DFT results

Task: estimate the HSE06@PBE result for InAlN2 [P3m1].
Answer: calculated largest spacing between adjacent energy levels near the Fermi level 1.216 eV and calculated E_LUMO − E_HOMO 1.216 eV
When Al0.5In0.5N (alloy, wurtzite, P63mc) is measured, the optical gap is 2.56 eV (film, sputtered on sapphire, degenerate n-type 10^20-10^21 cm-3, Burstein-Moss shifted).

Task: estimate the HSE06@PBE result for a Sb atom occupying a P lattice site (Sb_P) (site 3 of 5) in Al2GaIn2P5 [Cm] (1 in 15).
Answer: calculated largest spacing between adjacent energy levels near the Fermi level 1.939 eV and calculated E_LUMO − E_HOMO 1.939 eV

Q: What does HSE06 give for N substituting for O (site 2 of 2) in MgSeO [R3] (1 in 8)?
A: The calculated largest spacing between adjacent energy levels near the Fermi level is 1.567 eV, the calculated E_LUMO − E_HOMO is 0.000 eV, the M_tot per cell is 1 μB and the maximum local spin moment is 0.246 μB.

Q: What does PBE+D3(BJ) give for Ga3PAsSb [Imm2]?
A: The calculated largest spacing between adjacent energy levels near the Fermi level is 0.370 eV and the calculated E_LUMO − E_HOMO is 0.370 eV.

Task: estimate the r2SCAN+D3(BJ)-ATM result for xenotime-type LaPO4.
Answer: calculated largest spacing between adjacent energy levels near the Fermi level 5.427 eV and calculated E_LUMO − E_HOMO 5.427 eV
When LaPO4 (P21/c) is measured, the band gap is 8.7 eV.

Task: estimate the r²SCAN result for a neutral P-on-Al antisite (site 2 of 2) in GaAl4P5 [Imm2] (30-atom cell).
Answer: calculated largest spacing between adjacent energy levels near the Fermi level 1.099 eV and calculated E_LUMO − E_HOMO 0.214 eV

Task: estimate the PBE+D3 result for a N atom occupying an O lattice site (N_O) (next to 3 Mg and 1 Zn) in ZnMgO2 [P3m1] (under +0.8% of biaxial strain in the (0001) plane, 16.7% N).
Answer: calculated largest spacing between adjacent energy levels near the Fermi level 1.289 eV and calculated E_LUMO − E_HOMO 0.000 eV
In the lab, ZnMgO2 (alloy, P63mc) shows a band gap of 4.5 eV (film).

Q: What does r2SCAN+D3(BJ) give for In2SeS [P-3m1]?
A: The calculated largest spacing between adjacent energy levels near the Fermi level is 1.013 eV and the calculated E_LUMO − E_HOMO is 1.013 eV.